First-principles data

Compound	Symmetry	System	Method	Remark	Volume per atom [Å³ per atom]	measured
Au2AgPd2Sn	P-4m2	-	DFT-PBEsol	-	20	-
tetragonal Au₂Ta₃	I4/mmm, tetragonal	-	EAM (force field)	doubtful: it relaxed to a cell whose proportions differ from the given one's by over 8%	18	-
rhombohedral Mo₂VHf₂	R-3m, rhombohedral	-	PET-MAD-S 1.6 (machine-learned potential)	-	17	-
orthorhombic Sn₄Ga₂Pt₂SrBa	Amm2, orthorhombic	-	hybrid DFT (HSE06)	-	25	-
trigonal Ga₄Te₃Se	P3m1, trigonal	1.5 GPa	r²SCAN+D3(BJ)	-	28	-
orthorhombic SiC	Pnnm, orthorhombic	-	DFT-PBEsol	-	11	SiC (R3m): volume = 10.33 Å³/atom (diffraction)
triclinic Ru₃As₇P₅	P1, triclinic	uniaxial [010] strain of +3%	DFT-PBEsol	-	18	-
chalcopyrite MgSiAs₂	-	-	hybrid DFT (HSE06)	-	23	-
Ti2Nb2CN3	P4mm	-	PET-OMAD-S (machine-learned potential)	-	10	-
tetragonal GaPt₂Zr₂Sb	I-42d, tetragonal	2 GPa	PET-MAD-S 1.6 (machine-learned potential)	-	20	-
trigonal Ga₃In₃Sb₄As₂	P3m1, trigonal	-	r²SCAN-L	-	30	-
cubic MnZr₃O	Pm-3m, cubic	uniaxial [110] strain of -3%	DFT-PBEsol	-	17	-
rhombohedral ZnCN₂	R-3m, rhombohedral	-	rSCAN	-	11	ZnCN2 (I-42d): volume = 13.16 Å³/atom (293 K, diffraction)
cubic MoMgSrBaO₆	F-43m, cubic	10 GPa	DFT-PBEsol	-	12	-
monoclinic VLiF₆	C2/m, monoclinic	uniaxial [001] strain of -1.2%	DFT (r2SCAN)	-	13	-
Cs2CrF5	P4/mmm	-	HISS	-	22	-
orthorhombic AlRuMo₂	Immm, orthorhombic	-	MS0	-	14	-
M-type TaLuO₄	-	-	DFT-PBEsol	-	12	TaLuO4 (P2/c): volume = 11.92 Å³/atom (diffraction)
rhombohedral In₅Al₂As₄Bi₃	R3m, rhombohedral	-	SevenNet-l3i5 (machine-learned potential)	-	32	-
rhombohedral Cd₄ZnS₂Te₃	R3m, rhombohedral	-	DFT-PBEsol	-	29	-
MgScS2	R-3m	-	SCAN	-	18	-
hexagonal Zr₃Zn	P-6m2, hexagonal	-	HISS+SOC	-	22	-
trigonal Al₂GaP₃	P3m1, trigonal	-	GFN1-xTB (tight binding)	-	22	-
CaSbO2Cl	P21/m	-	PBEsol+D3(BJ)	-	18	-